PBEsol predicts that beta-YDS has a minimum optical phonon frequency ω_min at the Γ point (imaginary modes negative) of 110.3 cm⁻¹, a mean electronic dielectric constant ε∞ of 3.284 and a static refractive index n(0) averaged over directions of 1.812. Experiment gives Y2Si2O7 (phase not stated) a refractive index of 1.744 (at 589 nm, greatest principal value). HSE06 gives ordered Na0.5Li0.5AuPbTe2 in P2 (under uniaxial strain of -2% in the [100] direction) (remark: without LO-TO splitting) a highest phonon wavenumber at q = 0 (without LO–TO splitting) of 208 cm⁻¹. r2SCAN predicts that Mg4CdO5 in I4/m (remark: doubtful: two programs disagree under PBEsol; without LO-TO splitting) has a highest phonon wavenumber at q = 0 (without LO–TO splitting) of 600 cm⁻¹. HSE06 predicts that BaSiF in R-3m has a computed min. direct gap of 0.494 eV. PBEsol gives YHfIr2Al in I-4m2 a formation energy per atom of -0.82 eV per atom. HSE06 gives CdLiNaO2 in P3m1 a computed Eg of 2.47 eV. PBEsol predicts that KRbSe in F-43m has a formation energy per atom of -1.06 eV per atom. LDA (VWN) gives SnCrO2 in P63/mmc (biaxial ε∥ = +1.5%, (11-20) plane) a maximum local spin moment of 2.629 Bohr magnetons. r2SCAN predicts that FrHO in Cmc21 has a lattice parameter a of 4.407 angstrom, a length of lattice vector b of 11.75 angstrom, a cell parameter along the c axis of 4.619 angstrom, a calculated density of 6.663 g/cm^3 and an average nearest-neighbor distance ⟨dNN⟩ of 1.666 angstrom. LDA predicts that 1T-tin(IV) selenide (biaxial ε∥ = +3%, (0001) plane) has a computed min. direct gap of 0.193 eV. When unstrained SnSe2 (CdI2 type, P-3m1) is measured, the smallest direct gap is 1.97 eV (single crystal, 77 K, allowed direct transitions, optical absorption edge). SevenNet-l3i5 (machine-learned potential) gives MoVTa2C4 in R3m a compression modulus of 310 GPa. r²SCAN+rVV10 gives hexagonal boron nitride (under uniaxial strain of -0.75% in the [1-100] direction) an atomic volume of 8.8 Å³ per atom. In experiments on unstrained BN (P63/mmc), the volume is 9.04 Å³/atom (diffraction). PET-OMAD-S (machine-learned potential) gives Be2Cd3Se2Te3 in R3m an atomic volume of 26.9 Å³ per atom. mTASK gives ordered ScSi0.5Ge0.5Se3 in R3 a harmonic average of the effective mass of holes over crystal directions of 2.296 m_0. HSE06 gives KAg2InCl6 in R-3 a computed min. direct gap of 3.919 eV. LDA gives CsCl-type TlMg a formation energy per atom of -0.12 eV per atom. When it is measured, the formation enthalpy is -12 kcal/mol (298 K). HSE06 gives SrZnW2O8 in I-4 a computed min. direct gap of 4.219 eV. PBEsol predicts that SnInAg in Ima2 has an atomic volume of 22.3 Å³ per atom. PBEsol+DMFT gives ordered CuS0.5Te0.5 in P-4m2 ((100) in-plane biaxial strain of +2.4%, no out-of-plane cell relaxation) a long-time d-shell moment in the paramagnet (maximum over sites) of 0.016 Bohr magnetons, a largest unscreened (instantaneous) d-shell local moment of 0.421 Bohr magnetons and a quasiparticle mass enhancement factor m*/mb of 1.010. r2SCAN gives RhFeF6 in R-3 an atomic volume of 12.1 Å³ per atom. LDA gives Ru2Si in P-62m (on the lattice of Co2Si) a computed Eg of 0.00 eV. HSE06 gives ordered CuAlSe0.5S0.5Te in C2 (+3% strain along the [010] axis, no transverse cell relaxation) a computed Eg of 1.77 eV. LMBJ predicts that YCaAsS in R3m has a harmonic average of the effective mass of holes over crystal directions of 0.476 m_0. r2SCAN gives Bi2V2NbTi3 in I4mm an atomic volume of 17.9 Å³ per atom.